First-principles data

PbF<sub>3</sub> [R-3m] by HSE06 => theoretical lowest direct bandgap 5.22 eV
ScCrP [Pnma] by r2SCAN => highest magnetic moment on any atom 2.77 μ_B, volume magnetization μ<sub>0M</sub> 0.00 T, magnitude of the spin polarisation P at the Fermi energy 0.0 %, energy change from FM to the most stable non-FM ordering -244 meV per magnetic atom
MnHfTe3 [R-3] by r2SCAN+rVV10 => magnetization M 0.0 Bohr magnetons per atom
CoO<sub>2</sub> [Ima2] by r2SCAN+U => atomic volume 20 Å³/atom; vs experiment: CoO2 (Cm): volume = 10.12 Å³/atom (diffraction)
K<sub>3</sub>Cu<sub>3</sub>FeF<sub>12</sub> [R-3] by r2SCAN => spin polarisation of the current along its most favourable direction 0.0 %, largest altermagnetic splitting between spin-up and spin-down bands 0.00 eV, average AM spin splitting 0.000 eV, energy by which the lowest altermagnetic ordering is favored over its best non-AM competitor -9.3 meV per magnetic atom
NdMnNiGe<sub>2</sub> [I-4m2] by r2SCAN (remark: 4f levels left out) => theoretical energy gap 0.0 eV
BaTaN<sub>2</sub> [P4/nmm] by r2SCAN => atomic volume 17 Å³/atom
Gd12Ru2Cu3Ag2 [Imm2] by r2SCAN (remark: the magnetic order is undecided) => highest magnetic moment on any atom 7.22 μ_B, volume magnetization μ<sub>0M</sub> 2.17 T, magnitude of the spin polarisation P at the Fermi energy 5 %, energy change from FM to the most stable non-FM ordering 4 meV per magnetic atom
La<sub>2</sub>Co<sub>2</sub>O<sub>5</sub> [I-42m] by r2SCAN => formation enthalpy -2.4 eV per atom
HB<sub>2</sub>O<sub>2</sub> [I-42d] by PBE => atomic volume 33 Å³/atom
Pb<sub>2</sub>MgF<sub>6</sub> [Imm2] by HSE06 => theoretical energy gap 6.2 eV
PuO2(OH)2 [Pc] by r2SCAN+rVV10 => highest magnetic moment on any atom 1.64 μ_B, volume magnetization μ<sub>0M</sub> 0.28 T, energy change from FM to the most stable non-FM ordering 1 meV per magnetic atom